crystal	symmetry	system	functional	remark	result	lab value
Cd3Zn3S4Se2	P3m1	-2% biaxial strain in the (0001) plane	HSE06@PBE	-	computed E_g^dir 1.433 eV	-
TiNb3CN3	P4/mmm	-2% biaxial strain in the (001) plane	r²SCAN	-	avg. in-plane stress (+ = tension) -16.06 GPa	-
NbTi3O8	C2/m	-	GFN1-xTB (tight binding)	-	volume 9.4 A^3/atom	-
strontium tin zirconium oxide SrSnZr2O6	Pmm2	-	GGA-PBEsol	-	volume 14.2 A^3/atom	-
W3Mn3B4	Amm2	+1% uniaxial strain along [001]	GGA-PBEsol	-	net spin moment 0.48 μB per atom	-
tantalum tungsten oxide TaWO5	Amm2	-	GGA-PBEsol	-	volume 13.5 A^3/atom	-
hafnium tin oxide HfSn3O8	Pm	+1.6% uniaxial strain along [100]	PBE0	-	computed E_g^dir 4.709 eV	-
O3-sodium chromite	-	-1% uniaxial strain along [1-100]	MACE-MPA-0+D3(BJ) (machine-learned potential)	not the ground state	lowest ω_opt(Γ) (< 0 if imaginary) 182.4 1/cm	-
Ag3Sb	Pmm2	+2% uniaxial strain along [001]	r2SCAN+rVV10	doubtful	ΔE vs. the undeformed cell 0.965 meV atom⁻¹	-
magnesium tin zinc oxide MgSnZn2O4	P-42m	-	mBJ	-	m_e* 0.62 m0	-
D022 MoAl3	-	-	SevenNet-l3i5 (machine-learned potential)	-	lowest ω_opt(Γ) (< 0 if imaginary) 169.2 1/cm	-
Pb2MgFeO4	Pmmm	-	r²SCAN	-	electronic DOS in a window of about ±0.2 eV centered on the Fermi energy 0.171 states/eV per atom; near-E_F spin polarization -17.22 %; max. atomic spin moment m_s 3.185 μB	-
beta-germanium tetrabromide	-	-	r2SCAN+D3(BJ)	-	volume 34.2 A^3/atom	volume 34.68 Å³/atom (93 K, diffraction)
PbGeSe3	P3m1	-	r2SCAN+rVV10	doubtful: it relaxed to a cell whose proportions differ from the given one's by over 8%	volume 25.1 A^3/atom	-
copper zinc zirconium selenide Cu2ZnZrSe4	I-42m	-	PET-MAD-S 1.6 (machine-learned potential)	-	single-crystal elastic constant C44 18.07 GPa; Poisson's ratio (Voigt–Reuss–Hill average) 0.407	-
ScGe2SbTe5	P3m1	at 6 GPa	rev-vdW-DF2	-	volume 26.2 A^3/atom	-
indium silver lithium sulfide InAg3Li4S4	P-43m	-	GGA-PBE	-	harmonic average of the effective mass of holes over crystal directions 1.238 m0	-
scandium gallium yttrium nitride ScGa2Y3N6	C2/m	on the lattice of ScGa2In3N6	r²SCAN	-	mean nearest-neighbor separation 2.209 Å; Y-site bond length averaged over the 6 nearest neighbours 2.316 Å	-
Zn2SSe	P3m1	-	GGA-PBE	-	a-axis lattice constant 3.942 Å; cell parameter along the c axis 6.475 Å; mass per unit volume 4.607 g/cm^3; mean nearest-neighbor separation 2.389 Å; shortest S nearest-neighbour distance 2.358 Å; longest S bond length in the first coordination shell 2.391 Å	-
Ba3SnO4	-	sheet, -1% uniaxial strain along a shortest lattice vector	HSE06@PBE	doubtful	ionization potential (IP) 4.15 eV	-
W-Cu compound WCu	Pmma	-	GGA-PBE	-	volume 14.1 A^3/atom	-
niobium hydride NbH5	I4/m	-	r2SCAN+D3(BJ)	-	formation energy from the elements 0.57 eV/atom	-
Ni-Al compound Ni3Al4	C2/m	-	GGA-PBEsol	-	a-axis lattice constant 11.24 Å; unit-cell parameter b 3.843 Å; cell parameter along the c axis 4.770 Å; mass per unit volume 4.810 g/cm^3; mean nearest-neighbor separation 2.394 Å; lattice parameter β (conventional cell) 107.9 °	-
niobium zirconium titanium oxide NbZrTi2O8	Imm2	-	GGA-PBEsol	-	net spin moment 0.06 μB per atom	-
Hf-Zn compound HfZn3	I4/mmm	-	TPSS	-	electronic DOS in a window of about ±0.2 eV centered on the Fermi energy 0.322 states/eV per atom	-
double perovskite Sr2CrWO6	-	-	GGA-PBE	-	net spin moment 0.20 μB per atom	-
calcium hydride (CaH2)	Fm-3m	at 3 GPa	vdW-DF-C09	without LO-TO splitting	highest Γ-point phonon frequency 1032 1/cm	-
niobium molybdenum nitride NbMoN2	P-3m1	-	GGA-PBEsol	-	formation energy from the elements -0.92 eV/atom	-
Zr5CN4	C2/m	-	GGA-PBEsol	-	formation energy from the elements -1.79 eV/atom	-
Pb4S3Se	Pmmm	-3.6% biaxial strain in the (001) plane	GGA-PBEsol	-	ΔE vs. the undeformed cell 25.39 meV atom⁻¹; avg. in-plane stress (+ = tension) -4.464 GPa	-
silver bifluoride (AgHF2)	R-3m	at 12 GPa	GW (G₀W₀@PBE)	-	computed E_g^dir 3.789 eV	-
Co2OS	P-4m2	spins alternating (110) planes	PBE+D2	doubtful: it includes the strain energy of another functional's geometry	ΔE vs. the FM-initialized calculation 14.40 meV per Co atom	-